Calculated properties

Crystal & Space group & Case & Theory & Remark & V/N [A^3/atom] & lab value \\
\hline
trigonal Ag1 Al6 Ni1 Pt2 & No. 156 & - & PBEsol & - & 15.6 & - \\
tetragonal Al1 Mg2 Na1 Se4 & No. 121 & - & PBEsol & - & 26.1 & - \\
cubic Kr & No. 225 & - & PBEsol+D3(BJ) & - & 45.5 & - \\
tetragonal Pt2 Pu1 Si2 & No. 129 & biaxial ε$_{∥}$ = +0.5%, (001) plane & r2SCAN & not the ground state & 17.6 & - \\
rhombohedral Al1 As1 In4 Sb4 & No. 160 & - & SG4 & - & 32.1 & - \\
orthorhombic ordered InP$_{0.4}$Sb$_{0.6}$ & No. 44 & - & PBEsol & - & 30.4 & - \\
tetragonal Cs1 K2 O2 Rh1 & No. 139 & - & PBEsol & - & 23.0 & - \\
tetragonal Fe1 Mn1 Se2 & No. 115 & - & LDA & doubtful & 17.2 & - \\
Ba2Zr2O5 & P4/mmm & - & SevenNet-0 (machine-learned potential) & - & 17.0 & - \\
trigonal Hg2 Pb3 S8 Zn3 & No. 156 & - & r2SCAN & - & 26.2 & - \\
rhombohedral Al3 As7 B2 In2 & No. 160 & biaxial ε$_{∥}$ = -3%, (0001) plane & r2SCAN & - & 20.9 & - \\
rhombohedral Br1 F2 Na1 & No. 166 & under 5 GPa pressure & SCAN+rVV10 & - & 15.5 & - \\
orthorhombic Ca2 Cd1 Se4 Zn1 & No. 25 & - & SevenNet-0 (machine-learned potential) & - & 31.0 & - \\
trigonal Al3 Ga3 N4 P2 & No. 156 & -3% [11$\bar{2}$0] uniaxial strain & r2SCAN & - & 13.3 & - \\
orthorhombic Co4 Ge1 Mn3 & No. 69 & - & PET-OMat-S (machine-learned potential) & - & 11.6 & - \\
tetragonal Ni9 Sb2 Zn1 & No. 123 & - & PET-OMat-S (machine-learned potential) & - & 12.4 & - \\
rhombohedral La1 O3 Y1 & No. 146 & - & HSE06 & - & 15.8 & - \\
monoclinic Ca1 O3 Se1 & No. 14 & biaxial ε$_{∥}$ = -1.5%, (010) plane & r2SCAN & - & 13.9 & - \\
monoclinic Cd1 Cu4 S6 Sn1 & No. 10 & - & HSE06 & - & 18.2 & - \\
orthorhombic Fe3 Ni6 Pd1 Pt2 & No. 25 & - & SevenNet-l3i5 (machine-learned potential) & - & 12.4 & - \\
orthorhombic Cr1 Ta1 Ti1 & No. 74 & - & HSE06 & - & 15.2 & - \\
PbCd4Se5 & I4/mmm & - & r2SCAN & - & 24.4 & - \\
Sc3HfAg4 & P4/mmm & - & MACE-MPA-0 (machine-learned potential) & - & 20.3 & - \\
C5H6N2O4 & P-1 & - & r2SCAN+D3(BJ) & - & 9.2 & volume 9.88 Å³/atom (293 K, diffraction) \\